r2SCAN+rVV10 predicts that Zn5Te4S in Imm2 has a K$_{0}$ of 56 GPa.
r2SCAN meta-GGA gives Ta$_{2}$Co$_{6}$C in Fm-3m a K$_{0}$ of 241 GPa.
r2SCAN+rVV10 gives BeAl2O4 in Pnma a K$_{0}$ of 239 GPa. In the lab, it shows a bulk modulus of 242 GPa (chrysoberyl, single crystal, isothermal, pressure derivative assumed 4, static compression).
r2SCAN meta-GGA predicts that zirconium orthosilicate in I4$_{1}$/amd has a K$_{0}$ of 226 GPa. Experimentally, ZrSiO4 (I41/amd) has a bulk modulus of 227.9 GPa (zircon, single crystal, 298 K, adiabatic, nonmetamict).
r2SCAN+rVV10 predicts that ilmenite-type magnesium metatitanate has a K$_{0}$ of 183 GPa. When it is measured, the bulk modulus is 161 GPa (single crystal, high-pressure single-crystal X-ray diffraction).
r2SCAN+rVV10 predicts that SrAg$_{2}$SnSe$_{4}$ in I222 has a K$_{0}$ of 40 GPa.
r2SCAN+U predicts that BaMnO$_{2}$I in Cmcm has a K$_{0}$ of 43 GPa.
r2SCAN+U predicts that MnBO$_{3}$ in C2/c has a K$_{0}$ of 160 GPa.